DFT (PBEsol) predicts that tetragonal SrCrNiP2 (I-4m2, tetragonal) has a lowest optical phonon frequency at Γ (imaginary shown as negative) of 113.7 cm-1.
HSE06 hybrid DFT predicts that a Mo_Si center in monoclinic Cu2SiS3 (sublattice concentration 1/6) has a theoretical widest DOS gap near the Fermi level E_F of 1.525 eV, a theoretical gap between the highest occupied and lowest unoccupied levels of 1.525 eV, a net magnetic moment of the simulation cell (spin only) of 2 μ_B and a largest single-site spin moment (m_max) of 1.283 μ_B. When undoped Cu2SiS3 (Cc) is measured, the band gap is 2.56 eV (powder).
PET-MAD-S 1.6 (machine-learned potential) gives a neutral Ir vacancy in Zr3IrN (Cmcm) (30-atom cell, from the pure elements) an E_form of 2.8 eV.
DFT (PBEsol) predicts that the tetragonal Ti4NbGa3(101) surface (I4/mcm, tetragonal) (film thickness 9.0 Å) has a work function Φ of 4.0 eV.
DFT (PBEsol) gives a Ti_Hf^{0} center (site 1 of 4) in monoclinic ordered Hf0.875Ti0.125C (C2/m, monoclinic) (32-atom supercell, elemental reference states) an E_form of 0.5 eV.
MS-PBEl predicts that monoclinic Ca2LaRuO6 (Pc, monoclinic) (remark: not the ground state) has a largest single-site spin moment (m_max) of 2.038 μ_B.
rVV10 predicts that a sheet of CaZnAsCl (R-3m) (2 layers) has a cleaving energy of 0.3 J/m2.
HSE06 hybrid DFT predicts that a (010) film of Ni3AsS (about 13 Å thick (on the ordered crystal's own axes)) has a work function Φ of 4.9 eV.
HISS predicts that Ge substituting for Sn in ScAgSnS4 (Imma) (1 in 4) has a theoretical gap between the highest occupied and lowest unoccupied levels of 1.206 eV.
r2SCAN meta-GGA predicts that orthorhombic NbCoAl (Amm2, orthorhombic) has a unit cell dimension a of 7.908 Å, a cell parameter along the b axis of 4.996 Å and a c of 8.424 Å.
GAM predicts that cubic CaPtGe (P213, cubic) has an electronic DOS in a window of about ±0.4 eV centered on the Fermi energy of 0.377 states/eV per atom.
DFT-LDA gives a V_K^{0} center in rhombohedral KNa2Ag3P2 (R-3m, rhombohedral) (32-atom supercell, elemental reference states) an E_form of 2.2 eV.
DD-r2SCANH predicts that monoclinic KInP (C2/m, monoclinic) has a theoretical widest DOS gap near the Fermi level E_F of 1.505 eV and a theoretical gap between the highest occupied and lowest unoccupied levels of 1.505 eV.
r2SCAN meta-GGA gives a Pb_Se^{0} center (site 1 of 7) in monoclinic Pb5Sn3SSe7 (Pm, monoclinic) (supercell of 32 atoms) a mean radial displacement of the defect's first coordination shell (positive outward) of 0.032 Å and a largest displacement of a host atom of 0.182 Å.
rVV10 gives an ultrathin sheet of orthorhombic ZrSnS4 (Pmc21, orthorhombic) (1-layer) a theoretical bandgap of 0.3 eV.
DFT (PBEsol) gives the tetragonal NpOSe(100) surface (P4/nmm, tetragonal) (film thickness 9.5 Å) (remark: doubtful: the result may have an error that comes from the set-up or the analysis) a largest single-site spin moment (m_max) of 2.899 μ_B.